Calculated properties

With PET-OMat-S (machine-learned potential), we obtain for TiHf₂SiO₈ (space group Cmm2) (+2% biaxial strain in the (100) plane) a volume of 11.3 Å³/atom.

Calculations on ordered SnS₀.₅Se₀.₅ (space group P4/mmm) with LDA yield a volume of 24.5 Å³/atom.

With PBEsol, we obtain for AlRuCe₂O₆ (space group P4/mmm) (at 5 GPa) a volume of 10.9 Å³/atom.

Calculations on CsSi (space group I4₁/acd) (+2.25% biaxial strain in the (100) plane) with PBEsol yield a volume of 36.6 Å³/atom. In experiments on unstrained CsSi (P-43n), the volume is 38.53 Å³/atom (293 K, diffraction).

Calculations on Pb3Si (space group P-4m2) with PET-OMAD-S (machine-learned potential) yield a volume of 35.3 Å³/atom.

Calculations on TiSiC₂ (space group P3m1) with PBE yield a volume of 11.8 Å³/atom.

Calculations on Bi3Sb3Se4S2 (space group P3m1) (at 3 GPa) with rev-vdW-DF2 yield a volume of 26.3 Å³/atom.

Calculations on CrHfN₂ (space group P3m1) with PBEsol (remark: not the ground state) yield a volume of 12.2 Å³/atom.

With GFN1-xTB (tight binding), we obtain for AlGa₃PAs₃ (space group Amm2) (+0.8% uniaxial strain along [010]) a volume of 23.1 Å³/atom.

With PBEsol, we obtain for ordered Ta₀.₅Nb₀.₅P (space group Pmm2) (+2% uniaxial strain along [010]) a volume of 15.6 Å³/atom.

With MEAM (force field), we obtain for Ni₅Pt (space group P2/m) (+2.25% uniaxial strain along [010]) a volume of 11.8 Å³/atom.

With PBE+U, we obtain for InV₂SbO₆ (space group P1) a volume of 12.3 Å³/atom.